Computed values

## bixbyite-type Tm₂S₃
r²SCAN results
shear modulus G: 31 GPa
modulus of elasticity: 82 GPa

## Ti3Nb2Mn6Al (P-3m1)
r²SCAN results
B_0: 99 GPa

## Al6 Mo1 Ti1(113) (P4/mmm)
r²SCAN results
specific surface energy: 1.80 J/m2

## NiIrO3 (P-1)
r2SCAN+U results
mass density: 9.53 g/cc

## Fe1 S1 (P2/c), j: 0.5, double counting: fixed, bands: r2scan, kelvin: 600
r2SCAN+DMFT at 600 K with J = 0.5 eV and a fixed double counting results
proportion of states on the magnetic ions at the poorer edge of the DMFT band gap, defined as 0 if the gap is absent or set by a broad band: 0.00 %

## F6 Mn1 Na1 Ru1 (P4₂nm)
r2SCANh results
V/N: 12.9 Å³ per atom

## Na1 O3 Sb1(011) (Ima2)
r²SCAN results
specific surface energy: 0.24 J/m2

## λ-Ta₂O₅
r2SCAN+rVV10 results
V/N: 12.2 Å³ per atom
measured: Ta2O5 (Pmmm): volume 12.73 Å³/atom (diffraction)

## Ca2 Cu1 Se3 (P6₃/mcm)
r²SCAN results
V/N: 23.2 Å³ per atom

## O7 Sr1 W2 (P1̄)
r²SCAN results
ΔE_f: -2.63 eV per atom

## C1 Cl6 Ho1 (P2₁/m)
r2SCAN+rVV10 results
ΔE_f: -1.48 eV per atom

## Mo8 O23 Sr8 (I4/mmm), element: Mo
r2SCAN, with a core hole results
mean E_B(Mo 3d5/2) with the core hole included: 228.89 eV
largest Mo 3d5/2 core-level shift between any two sites: 0.81 eV

## C1 Mn7 V1(001) (P4/mmm)
r²SCAN results
specific surface energy: 1.85 J/m2

## Al1 Bi1 Sc2 Te5 (P3m1)
r2SCAN+rVV10 results
V/N: 31.1 Å³ per atom

## C2 Cr5 Se1 (Cmmm)
r²SCAN results
calculated E_g: 0.00 eV

## Ni1 Si5(112̄5) (P3̄m1), no spin
r²SCAN results
work function Φ: 5.02 eV

## Cr1 Ir2 Ti1 (I4/mmm)
PBEsol results
V/N: 13.9 Å³ per atom

## Nd2CoMnO6 (C2/m)
r2SCAN+U results
remark: 4f levels left out
calculated minimum direct band gap: 2.00 eV

## Ge2 Mg2 O6 (Pmma)
r²SCAN results
total magnetic moment per atom: 0.00 μ_B/atom

## Ag1 La1 O5 Sb2 (P2₁/c)
r2SCAN+rVV10 results
mass density: 6.82 g/cc
energy above the convex hull of competing phases: 91 meV/atom
cohesive energy: 4.98 eV per atom
electronic density of states at the Fermi level N(E_F): 0.17 per eV per atom

## Ir2MnGa (Fm-3m)
r²SCAN results
E(lowest collinear) − E(spin spiral): 0.0 meV per magnetic atom
spin-spiral twist rate q: 0 ° per nm
canting angle from collinear alignment of the spin spiral's closest spins that rotate relative to each other: 0.00 °

## Bi1 La2 Pt1 Sb1 (R3m)
r2SCAN+D4 results
shear modulus G: 32 GPa
modulus of elasticity: 83 GPa

## Mg1 O4 Si1 V1 (Pnma)
r²SCAN results
V/N: 10.6 Å³ per atom

## Ag1 La1 O4 Ru1 (P4/mmm)
r²SCAN results
site magnetic moment (max.): 0.93 Bohr magnetons
net magnetization: 0.00 T
lowest energy among non-FM spin configurations, referenced to FM: -87 meV per magnetic atom

## Cs5 In1 Te4 (I222)
r2SCAN+rVV10 results
V/N: 54.3 Å³ per atom

## B1 Cr3 Zn1 (Cmcm)
r²SCAN results
ΔE_f: -0.09 eV per atom

## Ge1 Pt3 Se5 (Cm)
r2SCAN+rVV10 results
mass density: 9.46 g/cc
energy above the convex hull of competing phases: 81 meV/atom
cohesive energy: 4.41 eV per atom
electronic density of states at the Fermi level N(E_F): 0.13 per eV per atom

## Ga1 In1 Ni2 O5 (P6₃/mmc)
r2SCAN+U results
mass density: 6.52 g/cc
energy above the convex hull of competing phases: 167 meV/atom

## In2 O5 W1 (P2₁/c)
r²SCAN results
mass density: 7.30 g/cc
cohesive energy: 5.28 eV per atom

## cubic Na₃SbSe₄
r2SCAN+rVV10 results
total magnetic moment per atom: 0.00 μ_B/atom

## Ca2 F1 N1 (R3̄m)
r²SCAN results
shear modulus G: 48 GPa
modulus of elasticity: 120 GPa

## Nb1 S12 Sn7 (Pm), double counting: fixed, bands: r2scan, kelvin: 600
r2SCAN+DMFT at 600 K with a fixed double counting, paramagnetic results
DMFT gap in the paramagnetic phase: 0.0 eV
DMFT mass enhancement 1/Z: 1.20
Sommerfeld parameter γ per f.u. in dynamical mean-field theory (DMFT): 15.0 mJ/(mol K²)
maximum persistent local magnetic moment along one axis in the paramagnetic state (DMFT): 0.39 Bohr magnetons
largest instantaneous local magnetic moment along one axis from DMFT: 1.68 Bohr magnetons